Simulation summary

formula & space group & case & theory & remark & result & observed \\
\hline
Ru$_{3}$Nb$_{2}$Ti & P$\bar{3}$m1 & (10$\bar{1}$0) face, 7.6 Å film & HISS & - & E$_{vac}$ − E$_{F}$ 3.7 eV & - \\
Fe$_{3}$Ti$_{2}$Ge$_{2}$ & R3m & neutral V$_{\mathrm{Ge}}$ center (11-fold site), 28-atom cell, from the pure elements & r2SCAN meta-GGA & doubtful: it includes the strain energy of another functional's geometry & formation enthalpy 4.2 eV & - \\
Sn$_{2}$Ca$_{3}$BaSb$_{4}$ & C2 & - & DFT (PBEsol) & - & E$_{form}$ -0.7 eV atom⁻¹ & - \\
SrPd2Ga5 & Immm & Ba substituting for Sr, 1 in 4 & HSE06 hybrid DFT & - & electronic density of states near the Fermi level (within about 0.4 eV) 0.266 states/eV per atom & - \\
CuSrP & P$\bar{6}$m2 & neutral V$_{\mathrm{P}}$ center, 24-atom cell, from the pure elements & HSE06 hybrid DFT & doubtful: it includes the strain energy of another functional's geometry & formation enthalpy 3.7 eV & - \\
CuMg$_{2}$Ca$_{2}$ & R$\bar{3}$m & (11$\bar{2}$0) face, 7.8 Å film & HISS & - & electronic density of states near the Fermi level (within about 0.2 eV) 0.676 states/eV per atom & - \\
Ba2SH2 & P-3m1 & - & mTASK & - & directionally averaged hole effective mass (harmonic mean) 0.989 m₀ & - \\
SnSc$_{2}$Zr & P4/mmm & - & PET-MAD-S 1.6 (machine-learned potential) & - & cell volume per atom 22 Å³ per atom & - \\
RhSc$_{2}$GeSi & C2/m & - & r2SCAN meta-GGA & - & E$_{form}$ -1.1 eV atom⁻¹ & - \\
PdMnO$_{4}$ & - & nanosheet & HSEsol & - & electron affinity (EA) 6.2 eV & - \\
FeN$_{2}$ & Pnnm & - & DFT (PBEsol) & - & cell volume per atom 7 Å³ per atom & - \\
Fe$_{4}$La$_{2}$AsPN$_{2}$ & Amm2 & - & DFT (PBEsol) & doubtful: it relaxed to a cell whose proportions differ from the given one's by over 8% & K$_{0}$ 167 GPa & - \\
Y8AuGe5 & I-4 & neutral Au-on-Ge antisite (site 1 of 2), 28-atom cell, from the pure elements & r2SCAN meta-GGA & - & formation enthalpy 1.0 eV & - \\
Ba2TbSbO6 & Fm-3m & (110) surface, 8.9 Å film & HSEsol & - & ionization energy 5.0 eV & - \\
Rh$_{6}$VTa & P4/mmm & neutral H$_{\mathrm{i}}$ center, 32-atom cell & r2SCAN meta-GGA & - & electronic density of states near the Fermi level (within about 0.4 eV) 0.577 states/eV per atom & - \\
diamond cubic Si & Fd-3m & (311) surface, 9.8 Å film, hydrogen-capped & HSE06 hybrid DFT & - & z$_{max}$ − z$_{min}$ of the non-H nuclei in the slab 8.564 Å; minimum pair distance r$_{min}$ (H atoms omitted) 2.344 Å & - \\
GdFe5 & P6/mmm & neutral Fe vacancy (6-fold site), 36-atom cell & HSE06 hybrid DFT & - & electronic density of states near the Fermi level (within about 0.4 eV) 0.464 states/eV per atom; spin polarization P close to the Fermi level -50.73 %; total spin magnetic moment of the cell 30.56 Bohr magnetons; maximum local spin moment 7.565 Bohr magnetons & - \\
CuMnZr$_{2}$ & P4/mmm & Re$_{\mathrm{Mn}}$ center, 1 in 8 & r2SCAN meta-GGA & - & electronic density of states near the Fermi level (within about 0.4 eV) 0.797 states/eV per atom & - \\
Al$_{2}$Sc$_{6}$CO & Fm$\bar{3}$m & - & DFT (PBEsol) & - & electronic density of states near the Fermi level (within about 0.4 eV) 0.446 states/eV per atom & - \\
CrAsTe & P2$_{1}$3 & (001) face, 9.4 Å film & HSE06 hybrid DFT & - & ionization energy 5.3 eV & - \\
O₈SSeTe₂ & Cm, #8 & - & DFT (PBEsol) & - & cell volume per atom 15 Å³ per atom & - \\
RhPtNiAl3 & P4mm & neutral N interstitial, 24-atom cell & r2SCAN meta-GGA & - & electronic density of states near the Fermi level (within about 0.4 eV) 0.331 states/eV per atom & - \\
NiFeB & Pnma & O$_{\mathrm{B}}$ center, 1 in 8 & DFT (PBEsol) & - & electronic density of states near the Fermi level (within about 0.4 eV) 0.689 states/eV per atom; spin polarization P close to the Fermi level -42.49 %; total spin magnetic moment of the cell 18.78 Bohr magnetons; maximum local spin moment 2.292 Bohr magnetons & - \\
Zn$_{3}$MgGe$_{2}$O$_{8}$ & R$\bar{3}$m & - & GAM & - & ⟨ε$_{∞}$⟩ 3.903; n$_{∞}$ (orientational average) 1.976 & - \\
AcBaIO₂ & I4mm, #107 & - & DFT (PBEsol) & - & K$_{0}$ 35 GPa & - \\
Fe8Co7Ni & I4/mmm & neutral Ni-on-Co antisite (site 3 of 4), 32-atom cell, from the pure elements & DFT (PBEsol) & - & formation enthalpy 0.3 eV & - \\
IrFeMn$_{2}$ & Fm$\bar{3}$m & - & DFT (PBEsol) & - & electronic density of states near the Fermi level (within about 0.4 eV) 1.050 states/eV per atom; spin polarization P close to the Fermi level 65.13 %; maximum local spin moment 2.531 Bohr magnetons; formation energy referenced to the Fm$\bar{3}$m phases of Fe$_{3}$Ir and Mn$_{3}$Ir 21.63 meV/atom & - \\
ZnTi$_{2}$N MAX phase & - & Sb$_{\mathrm{Zn}}$ center, 1 in 8 & HSE06 hybrid DFT & - & electronic density of states near the Fermi level (within about 0.4 eV) 0.330 states/eV per atom & - \\
Zn$_{2}$Cu$_{4}$Si$_{2}$TeSe$_{7}$ & P1 & - & PET-OMAD-S (machine-learned potential) & - & E$_{form}$ -0.3 eV atom⁻¹ & - \\
Ta$_{3}$HfC$_{2}$ & P6$_{3}$/mmc & neutral Ta$_{\mathrm{i}}$ center, 48-atom cell & SOGGA & - & electronic density of states near the Fermi level (within about 0.4 eV) 0.539 states/eV per atom & - \\
Sr3V2O8 & R-3m & - & vdW-DF & - & calculated largest gap near E$_{F}$ 3.685 eV; calculated electronic gap between occupied and empty levels 3.685 eV & optical gap 3.75 eV (powder, diffuse reflectance edge) \\
MnFe4 & P-1 & - & DFT (PBEsol) & - & calculated band gap 0.0 eV & - \\